Computed values

Crystal & Space group & Case & experimental value & Method & Remark & Result \\
\hline
Hf₂TiO₆ & P-3m1 & at 15 GPa & - & CHGNet 0.3.0 (machine-learned potential) & - & volume 9.8 Å³ per atom \\
HfS2 & - & sheet, +0.75% uniaxial strain in its plane, at right angles to a shortest lattice vector & - & DFT (PBEsol) & - & energy relative to the unstrained cell 0.334 meV/atom; uniaxial stress, positive in tension 0.600 N/m \\
matlockite (PbFCl) & P4/nmm & -1.5% uniaxial strain along [001] & unstrained PbFCl (P4/nmm): volume 20.31 Å³/atom (diffraction) & DFT (PBE) & - & volume 21.1 Å³ per atom \\
Pb₃ZnV₂O₉ & P-3m1 & - & - & PBE+U & - & lattice constant a 5.613 Å; lattice constant c 7.001 Å \\
Al4Zr2C5 & R-3m & +0.75% biaxial strain in the (0001) plane & unstrained Al4Zr2C5 (R3m): volume 11.86 Å³/atom (diffraction) & DFT (r2SCAN) & - & volume 12.2 Å³ per atom \\
AgInSe₂ & R3m & - & AgInSe2 (chalcopyrite, I-42d): density 5.8 g/cm³ & DFT (PBEsol) & - & density 5.750 g/cm³; mean distance to the nearest neighbour 2.576 Å; lattice constant a 4.302 Å; lattice constant c 20.57 Å; shortest distance from Ag to another atom 2.538 Å \\
PbSnO2 & R3m & - & - & PET-MAD-S 1.6 (machine-learned potential) & - & volume 18.5 Å³ per atom \\
B₂NP & R3m & -0.8% biaxial strain in the (11-20) plane & - & GFN1-xTB (tight binding) & - & lowest optical phonon at the zone centre (negative if imaginary) 278.7 cm⁻¹ \\
SrTi₂PbO₆ & P4/mmm & at 2 GPa & Pb0.5Sr0.5TiO3 (alloy): optical gap 3.55 eV (film) & DFT (PBEsol) & - & calculated band gap 1.93 eV \\
Al₄PN₃ & P-43m & - & - & DFT-LDA & - & density 3.048 g/cm³; mean distance to the nearest neighbour 1.976 Å; lattice constant a 4.619 Å; mean distance from the Al site to its 4 nearest neighbours 2.006 Å \\
Cu₃Au₃Sn₂ & P-6m2 & +0.8% biaxial strain in the (10-10) plane & - & DFT (PBEsol) & - & density of states within about 0.2 eV of the Fermi level 0.269 states/eV per atom; energy relative to the unstrained cell 0.391 meV/atom; mean in-plane stress, positive in tension 0.278 GPa \\
CdZn₃S₂Se₂ & P3m1 & - & - & Stillinger-Weber (force field) & - & volume 22.5 Å³ per atom \\
ZnCdBi₄Se₈ & C2 & - & - & PET-MAD-S 1.6 (machine-learned potential) & - & formation energy -0.36 eV per atom \\
Na₄SeSO₈ & F222 & -3.6% uniaxial strain along [100] & - & DFT (r2SCAN) & - & calculated band gap 4.73 eV \\
K₃SbTe₄ & R3c & -2.4% uniaxial strain along [11-20] & - & MACE-MPA-0 (machine-learned potential) & - & volume 41.6 Å³ per atom \\
RbBa₂PCl₂ & P-6m2 & - & - & PET-OMat-S (machine-learned potential) & - & shear modulus (Hill average) 9.90 GPa; Young's modulus (Hill average) 25.96 GPa; elastic constant C11 38.74 GPa; elastic constant C12 20.26 GPa; elastic constant C13 10.99 GPa; elastic constant C33 43.80 GPa \\
TiSnSe₄ & - & 2D sheet, +0.75% biaxial strain in its plane & - & DFT (PBEsol) & - & work function 5.74 eV \\
ordered Hf₀.₅Zr₀.₅O₂ & Cmmm & +0.5% biaxial strain in the (001) plane & - & DFT (PBE) & - & lattice constant a 6.931 Å; lattice constant b 6.946 Å; lattice constant c 3.235 Å; density 7.117 g/cm³; mean distance to the nearest neighbour 2.105 Å; shortest distance from Hf to its first shell of neighbours 2.101 Å \\
AlCu & P-1 & - & AlCu (η2, C2/m): formation enthalpy -39.9 kJ/mol, or -0.207 eV/atom & DFT (r2SCAN) & doubtful: it includes the strain energy of another functional's geometry & formation energy -0.23 eV per atom \\
Pt₂NiAg₂Cu₇ & Pmm2 & +1% biaxial strain in the (001) plane & - & DFT-LDA & - & longest distance from Pt to its first shell of neighbours 2.700 Å; strain normal to the (001) plane -1.457 % \\
WHfS₂Se₂ & Pm & - & - & PET-OMat-S (machine-learned potential) & doubtful: it includes the strain energy of another functional's geometry & formation energy -0.87 eV per atom \\
rock-salt ZrN & - & - & volume 11.99 Å³/atom (diffraction) & PW91 & - & volume 12.0 Å³ per atom \\
CoAgAl₂ & P4/mmm & -3.6% biaxial strain in the (001) plane & - & DFT (PBE) & - & magnetic moment 0.09 μB per atom \\
NbSiC₂ & P6₃mc & - & - & DFT (PBEsol) & - & density of states within about 0.2 eV of the Fermi level 0.417 states/eV per atom; shear modulus (Hill average) 93.86 GPa; Young's modulus (Hill average) 243.6 GPa; elastic constant C11 373.3 GPa; elastic constant C12 117.7 GPa; elastic constant C13 123.0 GPa \\